LDA gives Ag2InSb [P21/m, #11] a density of electronic states g(E) within roughly 0.2 eV on either side of the Fermi level of 0.370 states/eV per atom.

HSE06 predicts that PdNiBaP4 [I-4m2, #119] (uniaxial strain ε = -1% along [100]) has a density of electronic states g(E) within roughly 0.2 eV on either side of the Fermi level of 0.237 states/eV per atom, a strain energy per atom of 0.145 meV per atom and a uniaxial stress (tension positive) of -0.443 GPa.

rev-vdW-DF2 gives CTe2 [Pbcn, #60] an average electron effective mass of 0.58 mₑ.

DD-RSH-CAM gives ZnHgMg2S4 [Cm, #8] a calculated Eg (direct) of 2.954 eV and a median ħω of optical transitions of 7.968 eV.

WC predicts that Co5V4Sb5 [I-4, #82] (under biaxial strain of +2% in the (100) plane) (remark: doubtful) has an average electron effective mass of 1.05 mₑ.

r2SCAN gives GaCr [I41/amd, #141] (remark: not the ground state; doubtful) a mean atomic volume of 16.1 Å³/atom. Experiment gives GaCr (R-3m) a volume of 13.78 Å³/atom (diffraction).

revTPSS predicts that Al6InSb7 [R3, #146] has a calculated Eg (direct) of 1.499 eV.

r2SCAN gives Nb2Mn [I4/mmm] a density of electronic states g(E) within roughly 0.2 eV on either side of the Fermi level of 0.479 states/eV per atom, a mean Fermi speed of 6.005 10⁵ m/s, a Voigt–Reuss–Hill shear modulus of 74.58 GPa, a VRH Young's modulus of 199.9 GPa, an elastic stiffness constant C11 of 344.5 GPa and an elastic stiffness constant C12 of 146.6 GPa.